Calculated properties

Formula  Symmetry  Case  Theory  Remark  Volume per atom [Å^3/atom]  experiment
S  P-1  at 0.5 GPa  PET-OMat-S+D3(BJ) (machine-learned potential)  -  24.5  S (Fddd) at ambient pressure: volume 25.76 Å³/atom (298 K, diffraction)
tantalum rhenium sulfide (Ta₃ReS₈)  P6̄m2  +4.5% biaxial strain parallel to (0001)  r2SCAN+D3(BJ)  -  20.6  -
BaRu2SiP  I4mm  -3% uniaxial strain along [001]  r2SCAN meta-GGA  -  19.8  -
MgIrF6  R-3  -  SevenNet-0 (machine-learned potential)  -  14.0  -
RuIrCo  P3m1  at 12 GPa  PET-OMat-S (machine-learned potential)  -  12.6  -
LuBaP₂O₈  P3̄m1  -  r2SCAN meta-GGA  -  15.7  -
Sc₂YBN₄  Pmmm  -  PET-OMat-S (machine-learned potential)  -  11.1  -
Rb₂TeAt₆  I4/m  -  GGA-PBEsol  -  44.4  -
face-centered cubic Ni  -  uniaxial [111] strain of -0.75%  r2SCAN meta-GGA  -  10.5  unstrained Ni (Fm-3m): volume 10.94 Å³/atom (diffraction)
NiPd₃Au₃Al intermetallic  Ama2  -  SevenNet-0 (machine-learned potential)  doubtful: it relaxed to a cell whose proportions differ from the given one's by over 8%  15.6  -
bismuth telluride (BiTe)  Fm3̄m  +0.75% biaxial strain parallel to (001)  PET-OMat-S (machine-learned potential)  -  34.4  unstrained BiTe (Fm-3m): volume 33.85 Å³/atom (diffraction)
cubic SnK₂Cl₆  Fm3̄m  -  GGA-PBEsol  -  27.1  volume 27.64 Å³/atom (diffraction)
hafnium tantalum carbide (HfTaC₂)  R3̄m  -3% biaxial strain parallel to (101̄0)  PET-OMat-S (machine-learned potential)  -  11.3  -
Mg₄RhPd₂Ag intermetallic  R3̄m  +1% biaxial strain parallel to (0001)  PET-OMat-S (machine-learned potential)  -  16.6  -
copper nickel indium antimonide (CuNi₂InSb)  P3m1  -  mBEEF  -  15.6  -
barium lithium antimonide (BaLi₄Sb₂)  R3̄m  -  GGA-PBEsol  -  24.1  -